Crystal  Symmetry  Case  Method  Result  measured
trigonal Pb3SSe2  P-3m1  -0.75% biaxial strain in the (0001) plane  r²SCAN  lattice constant a 4.289 Å; lattice constant c 10.66 Å; density 7.936 g/cm³; mean distance to the nearest neighbour 3.035 Å; shortest distance from S to its first shell of neighbours 2.998 Å; longest distance from S to its first shell of neighbours 2.998 Å  -
pyrochlore Y2V2O7  -  at 4.5 GPa  r²SCAN  lattice constant a 9.935 Å; density 5.306 g/cm³; mean distance to the nearest neighbour 1.981 Å; shortest distance from Y to its first shell of neighbours 2.151 Å; longest distance from Y to its first shell of neighbours 2.151 Å; change in volume -1.966 %  Y2V2O7 (Fd-3m) at ambient pressure: a = 10.014 Å (X-ray diffraction)
trigonal UBi2O6  P-3m1  +1% biaxial strain in the (0001) plane  r²SCAN  lattice constant a 3.940 Å; lattice constant c 9.389 Å; density 9.893 g/cm³; mean distance to the nearest neighbour 2.199 Å; shortest distance from U to its first shell of neighbours 1.979 Å; longest distance from U to its first shell of neighbours 1.979 Å  -
hexagonal PtNi3Si2  P-6m2  at 1.5 GPa  r²SCAN  lattice constant a 3.991 Å; lattice constant c 5.133 Å; density 10.02 g/cm³; mean distance to the nearest neighbour 2.346 Å; shortest distance from Pt to its first shell of neighbours 2.304 Å; longest distance from Pt to its first shell of neighbours 2.672 Å  -